Computed values

In the lab, PbZrO3 (Pm-3m) shows a density of 7.9826 g/cm³ (cubic perovskite, 520 K, X-ray density from lattice constant) and a = 4.16 Å (cubic perovskite, paraelectric, 523 K). GGA-PBE predicts that cubic PbZrO₃ (#221) has a crystallographic density Dx of 7.835 g cm⁻³, a mean nearest-neighbour distance of 2.267 angstrom, an a-axis length of 4.187 angstrom and a shortest Pb–X distance (X any atom) of 2.961 angstrom.

GGA-PBEsol gives InBAlN₃ (#156) a crystallographic density Dx of 5.137 g cm⁻³, a mean nearest-neighbour distance of 1.783 angstrom, an a-axis length of 3.080 angstrom, a lattice parameter c of 15.31 angstrom and an average B-site bond length (4 nearest neighbors) of 1.763 angstrom.

GGA-PBEsol predicts that BaSnHf₂O₆ (#123) has a crystallographic density Dx of 8.386 g cm⁻³, a mean nearest-neighbour distance of 2.226 angstrom, an a-axis length of 4.126 angstrom, a lattice parameter c of 8.247 angstrom and an average Sn-site bond length (12 nearest neighbors) of 2.907 angstrom.

As measured, Cs2Te (Pnma) has a density of 4.3 g/cm³ (pycnometric). DFT-LDA gives Cs₂Te (#225) a crystallographic density Dx of 4.056 g cm⁻³, a mean nearest-neighbour distance of 3.740 angstrom, an a-axis length of 8.637 angstrom and an average Cs-site bond length (4 nearest neighbors) of 3.740 angstrom.

GGA-PBEsol predicts that YInB₂N₄ (#10) has a crystallographic density Dx of 4.450 g cm⁻³, a mean nearest-neighbour distance of 1.583 angstrom, an a-axis length of 5.337 angstrom, a unit cell dimension b of 3.510 angstrom, a lattice parameter c of 6.014 angstrom and a β (conventional cell) of 111.3 deg.

r²SCAN gives ordered AcZn₀.₅Hg₀.₅ (#225) a crystallographic density Dx of 9.514 g cm⁻³, a mean nearest-neighbour distance of 3.443 angstrom, an a-axis length of 7.951 angstrom and an average Hg-site bond length (8 nearest neighbors) of 3.443 angstrom.

GGA-PBEsol predicts that Ba₃ZrNb₂O₉ (#123) has a crystallographic density Dx of 6.601 g cm⁻³, a mean nearest-neighbour distance of 2.218 angstrom, an a-axis length of 4.117 angstrom, a lattice parameter c of 12.37 angstrom and an average Nb-site bond length (6 nearest neighbors) of 2.049 angstrom.

In experiments on AlPO4 (berlinite, hexagonal, P3121), the density is 2.618 g/cm³ (X-ray). GGA-PBE predicts that cristobalite-type AlPO4 (I-4) has a crystallographic density Dx of 2.093 g cm⁻³, a mean nearest-neighbour distance of 1.573 angstrom, an a-axis length of 5.094 angstrom, a lattice parameter c of 7.457 angstrom and an average Al-site bond length (4 nearest neighbors) of 1.751 angstrom.

rVV10 predicts that CrPS₃ (#12) has a crystallographic density Dx of 3.072 g cm⁻³, a mean nearest-neighbour distance of 2.228 angstrom, an a-axis length of 6.064 angstrom, a unit cell dimension b of 10.44 angstrom, a lattice parameter c of 6.447 angstrom and a β (conventional cell) of 108.5 deg.

GGA-PBE gives GeNbCSn (#25) a crystallographic density Dx of 6.161 g cm⁻³, a mean nearest-neighbour distance of 2.255 angstrom, an a-axis length of 3.311 angstrom, a unit cell dimension b of 3.737 angstrom, a lattice parameter c of 6.454 angstrom and an average Nb-site bond length (2 nearest neighbors) of 2.074 angstrom.

PBE+D3(BJ) gives NaGaSSe (P3m1) a crystallographic density Dx of 3.332 g cm⁻³, a mean nearest-neighbour distance of 2.539 angstrom, an a-axis length of 3.730 angstrom, a lattice parameter c of 16.85 angstrom and an average Na-site bond length (first coordination sphere) of 2.760 angstrom.

GGA-PBE gives HgZnSeTe (#25) a crystallographic density Dx of 6.570 g cm⁻³, a mean nearest-neighbour distance of 2.617 angstrom, an a-axis length of 4.346 angstrom, a unit cell dimension b of 4.403 angstrom, a lattice parameter c of 6.241 angstrom and an average Zn-site bond length (4 nearest neighbors) of 2.601 angstrom.

rev-vdW-DF2 predicts that TiReS₄ (#187) has a crystallographic density Dx of 5.488 g cm⁻³, a mean nearest-neighbour distance of 2.415 angstrom, an a-axis length of 3.284 angstrom, a lattice parameter c of 11.74 angstrom and an average Ti-site bond length (6 nearest neighbors) of 2.426 angstrom.

rev-vdW-DF2 gives ZnPbS2 (P-6m2) a crystallographic density Dx of 5.035 g cm⁻³, a mean nearest-neighbour distance of 2.479 angstrom, an a-axis length of 3.888 angstrom, a lattice parameter c of 16.96 angstrom and an average Zn-site bond length (3 nearest neighbors) of 2.266 angstrom.

GGA-PBEsol predicts that WTa₆ (#69) has a crystallographic density Dx of 17.35 g cm⁻³, a mean nearest-neighbour distance of 2.796 angstrom, an a-axis length of 3.252 angstrom, a unit cell dimension b of 4.639 angstrom, a lattice parameter c of 32.23 angstrom and an average Ta-site bond length (8 nearest neighbors) of 2.831 angstrom.

Measurements on MoC (phase not stated) find a density of 9.15 g/cm³ (298 K). DFT-LDA gives MoC (#156) a crystallographic density Dx of 7.833 g cm⁻³, a mean nearest-neighbour distance of 2.027 angstrom, an a-axis length of 3.505 angstrom, a lattice parameter c of 21.51 angstrom and an average Mo-site bond length (4 nearest neighbors) of 2.045 angstrom.

GGA-PBE predicts that VCo2Pb (Fm-3m) has a crystallographic density Dx of 10.87 g cm⁻³, a mean nearest-neighbour distance of 2.652 angstrom, an a-axis length of 6.125 angstrom and an average Pb-site bond length (8 nearest neighbors) of 2.652 angstrom.

Experiment gives NbS2 (P-3m1) a = 3.42, c = 5.938 Å (film, 293 K, synchrotron powder XRD). Experiment gives NbS2 (phase not stated) a density of 4.4 g/cm³. PBE+D3(BJ) gives NbS₂ (#164) a crystallographic density Dx of 4.773 g cm⁻³, a mean nearest-neighbour distance of 2.467 angstrom, an a-axis length of 3.317 angstrom, a lattice parameter c of 5.732 angstrom and an average Nb-site bond length (6 nearest neighbors) of 2.467 angstrom.

GGA-PBE gives TaAlN₂ (#164) a crystallographic density Dx of 10.02 g cm⁻³, a mean nearest-neighbour distance of 2.097 angstrom, an a-axis length of 2.898 angstrom, a lattice parameter c of 5.376 angstrom and an average Al-site bond length (6 nearest neighbors) of 2.043 angstrom.

GGA-PBEsol predicts that LuYTa2O8 (P2) has a crystallographic density Dx of 8.815 g cm⁻³, a mean nearest-neighbour distance of 1.972 angstrom, an a-axis length of 5.065 angstrom, a unit cell dimension b of 5.382 angstrom, a lattice parameter c of 5.243 angstrom and a β (conventional cell) of 96.49 deg.

GGA-PBE predicts that C15 NbCo₂ (#227) ((001) in-plane biaxial strain of +3%) has a crystallographic density Dx of 8.936 g cm⁻³, a mean nearest-neighbour distance of 2.501 angstrom, a smallest first-neighbour distance of niobium of 2.742 angstrom, a longest Nb bond length in the first coordination shell of 2.943 angstrom and an εzz (z normal to the (001) plane) of -2.602 %.

As measured, unstrained Na2O (fluorite, Fm-3m) has a density of 2.39 g/cm³ (X-ray). GGA-PBEsol predicts that antifluorite Na₂O ((110) in-plane biaxial strain of +0.8%) has a crystallographic density Dx of 2.409 g cm⁻³, a mean nearest-neighbour distance of 2.394 angstrom, a smallest first-neighbour distance of sodium of 2.394 angstrom, a longest Na bond length in the first coordination shell of 2.412 angstrom and an εzz (z normal to the (110) plane) of -0.501 %.

Experimentally, Au (Fm-3m) has a density of 19.32 g/cm³ (cast) and a = 4.07 Å (cubic). GGA-PBEsol gives Au (#225) a crystallographic density Dx of 18.92 g cm⁻³, a mean nearest-neighbour distance of 2.902 angstrom, an a-axis length of 4.104 angstrom and an average Au-site bond length (12 nearest neighbors) of 2.902 angstrom.

GGA-PBEsol predicts that Be3ZnO3Se (Pm) has a crystallographic density Dx of 4.197 g cm⁻³, a mean nearest-neighbour distance of 1.731 angstrom, an a-axis length of 5.156 angstrom, a unit cell dimension b of 3.132 angstrom, a lattice parameter c of 5.396 angstrom and a β (conventional cell) of 94.91 deg.